{"compound": "HfZrN", "space_group": "P3m1", "method": "WC", "density of states N(E) averaged over approximately EF ± 0.2 eV [states/eV per atom]": 0.927, "Fermi velocity averaged over the Fermi surface [10⁵ m/s]": 2.708}
{"compound": "NbTa3Si2", "space_group": "Fmm2", "method": "DFT (LDA)", "density of states N(E) averaged over approximately EF ± 0.2 eV [states/eV per atom]": 0.603}
{"compound": "PdNi2Sn4", "space_group": "R-3m", "system": "at 4 GPa", "method": "DFT (PBEsol)", "density of states N(E) averaged over approximately EF ± 0.2 eV [states/eV per atom]": 0.328}
{"compound": "Ta2N", "space_group": "P-31m", "method": "DFT (LDA)", "density of states N(E) averaged over approximately EF ± 0.2 eV [states/eV per atom]": 0.339}
{"compound": "InCu4Sn", "space_group": "F-43m", "method": "WC", "density of states N(E) averaged over approximately EF ± 0.2 eV [states/eV per atom]": 0.234}
{"compound": "NiCuIn", "space_group": "Amm2", "method": "DFT (r2SCAN)", "density of states N(E) averaged over approximately EF ± 0.2 eV [states/eV per atom]": 0.415}
{"compound": "RuB", "space_group": "P-6m2", "system": "+1.2% biaxial strain in the (11-20) plane", "method": "hybrid DFT (HSE06)", "density of states N(E) averaged over approximately EF ± 0.2 eV [states/eV per atom]": 0.203, "Fermi velocity averaged over the Fermi surface [10⁵ m/s]": 8.678, "strain energy per atom [meV atom⁻¹]": 6.592, "mean in-plane normal stress in the tension-positive convention [GPa]": 8.844}
{"compound": "SnCSi", "space_group": "P3m1", "method": "MS2", "density of states N(E) averaged over approximately EF ± 0.2 eV [states/eV per atom]": 0.306}
{"compound": "Ge3S2SeTe3", "space_group": "R3", "system": "on the lattice of Hf3S2SeTe3", "method": "hybrid DFT (HSE06)", "density of states N(E) averaged over approximately EF ± 0.2 eV [states/eV per atom]": 0.512}
{"compound": "InGa2N2As", "space_group": "P3m1", "system": "+3.6% biaxial strain in the (10-10) plane, other dimensions held", "method": "HISS", "density of states N(E) averaged over approximately EF ± 0.2 eV [states/eV per atom]": 0.055, "strain energy per atom [meV atom⁻¹]": 36.51, "mean in-plane normal stress in the tension-positive convention [GPa]": 9.226}
{"compound": "NbIrZn", "space_group": "P-62m", "method": "MS2", "density of states N(E) averaged over approximately EF ± 0.2 eV [states/eV per atom]": 0.798}
{"compound": "Nb2Os", "space_group": "P-3m1", "method": "DFT (PBEsol)", "density of states N(E) averaged over approximately EF ± 0.2 eV [states/eV per atom]": 0.443, "Voigt–Reuss–Hill shear modulus [GPa]": 114.9, "Hill-averaged Young's modulus [GPa]": 300.2, "C11 [GPa]": 402.7, "C12 [GPa]": 176.2, "C13 [GPa]": 192.3}
{"compound": "Zr2AgAl3", "space_group": "R-3m", "method": "HISS", "density of states N(E) averaged over approximately EF ± 0.2 eV [states/eV per atom]": 0.558}
{"compound": "Na3VH6", "space_group": "R-3", "system": "with the lattice vectors of Na3CrH6", "method": "PBEsol+SOC", "density of states N(E) averaged over approximately EF ± 0.2 eV [states/eV per atom]": 0.691, "maximum local spin moment [μB]": 1.732, "largest magnitude of the atomic orbital moment μL [μB]": 0.076}
{"compound": "A15 Nb3Te", "method": "LAK", "density of states N(E) averaged over approximately EF ± 0.2 eV [states/eV per atom]": 0.522}
{"compound": "PdSnSb2", "space_group": "Cmmm", "method": "mBEEF", "density of states N(E) averaged over approximately EF ± 0.2 eV [states/eV per atom]": 0.526, "Fermi velocity averaged over the Fermi surface [10⁵ m/s]": 7.908}
{"compound": "Mo2RhIr", "space_group": "Pmmm", "method": "DFT (LDA)", "remark": "doubtful", "density of states N(E) averaged over approximately EF ± 0.2 eV [states/eV per atom]": 0.506}
{"compound": "BaPdP2", "space_group": "Cmcm", "method": "hybrid DFT (HSE06)", "density of states N(E) averaged over approximately EF ± 0.2 eV [states/eV per atom]": 0.273}
{"compound": "NbW3Al4", "space_group": "Pm", "system": "on the lattice of Ti3NbAl4", "method": "r2SCAN+rVV10", "density of states N(E) averaged over approximately EF ± 0.2 eV [states/eV per atom]": 0.497}
{"compound": "Rh2ZnSi", "space_group": "P4/mmm", "method": "DFT (LDA)", "density of states N(E) averaged over approximately EF ± 0.2 eV [states/eV per atom]": 0.365, "Fermi velocity averaged over the Fermi surface [10⁵ m/s]": 5.054}
{"compound": "MoC", "space_group": "Cmcm", "system": "at 8 GPa", "method": "HSE12", "density of states N(E) averaged over approximately EF ± 0.2 eV [states/eV per atom]": 0.337, "Fermi velocity averaged over the Fermi surface [10⁵ m/s]": 8.017}
{"compound": "IrNiCuAl3", "space_group": "P4mm", "method": "WC+SOC", "density of states N(E) averaged over approximately EF ± 0.2 eV [states/eV per atom]": 0.244}
{"compound": "CeCo2P2", "space_group": "I4/mmm", "method": "DFT (LDA)", "density of states N(E) averaged over approximately EF ± 0.2 eV [states/eV per atom]": 1.030, "spin polarization around the Fermi energy [%]": -14.14, "maximum local spin moment [μB]": 0.592}
{"compound": "NbMoSe3Te", "space_group": "P3m1", "method": "HSE06+D3(BJ)", "density of states N(E) averaged over approximately EF ± 0.2 eV [states/eV per atom]": 0.368}
{"compound": "Ca3Hg2P4", "space_group": "C2/m", "system": "with the lattice vectors of Ca3Zn2P4", "method": "HSE12s+SOC", "density of states N(E) averaged over approximately EF ± 0.2 eV [states/eV per atom]": 0.033}
{"compound": "Hf2O", "space_group": "Pnnm", "method": "SCAN+rVV10", "density of states N(E) averaged over approximately EF ± 0.2 eV [states/eV per atom]": 0.283}
{"compound": "BaRh2Sn", "space_group": "R-3m", "system": "+0.75% uniaxial strain along [0001]", "method": "hybrid DFT (HSE06)", "density of states N(E) averaged over approximately EF ± 0.2 eV [states/eV per atom]": 0.395, "Fermi velocity averaged over the Fermi surface [10⁵ m/s]": 5.997, "strain energy per atom [meV atom⁻¹]": 0.425, "uniaxial stress (+ tensile, − compressive) [GPa]": 0.595}
{"compound": "A15 V3Ga", "space_group": "Pm-3n", "method": "DFT (PBEsol)", "density of states N(E) averaged over approximately EF ± 0.2 eV [states/eV per atom]": 1.821}
{"compound": "Nb2VRh", "space_group": "P4/mmm", "method": "rSCAN", "density of states N(E) averaged over approximately EF ± 0.2 eV [states/eV per atom]": 0.841, "Fermi velocity averaged over the Fermi surface [10⁵ m/s]": 3.030}
{"compound": "face-centered cubic Al", "observed": "plasma energy = 14.98 eV, product of resistivity and mean free path = 7.6 10⁻¹⁶ Ω m² (single crystal, by Fuchs' model, residual resistivity against thickness)", "method": "DFT (PBEsol)", "density of states N(E) averaged over approximately EF ± 0.2 eV [states/eV per atom]": 0.385, "Fermi velocity averaged over the Fermi surface [10⁵ m/s]": 14.91, "intraband plasma frequency ωp (isotropic average) [eV]": 12.45, "direction-averaged ρλ [10⁻¹⁶ Ω m²]": 5.008}
{"compound": "PtPdNi2Si2", "space_group": "P4mm", "system": "uniaxial [001] strain of +0.8%", "method": "DFT (r2SCAN)", "density of states N(E) averaged over approximately EF ± 0.2 eV [states/eV per atom]": 0.154, "intraband plasma frequency ωp (isotropic average) [eV]": 3.653, "Drude plasma frequency for light polarized in the basal plane [eV]": 3.829, "ωp ∥ c [eV]": 3.275, "direction-averaged ρλ [10⁻¹⁶ Ω m²]": 27.36, "in-plane ρλ product [10⁻¹⁶ Ω m²]": 24.84}
{"compound": "L21 TiNi2In", "method": "DFT (LDA)", "density of states N(E) averaged over approximately EF ± 0.2 eV [states/eV per atom]": 0.842, "Fermi velocity averaged over the Fermi surface [10⁵ m/s]": 2.800}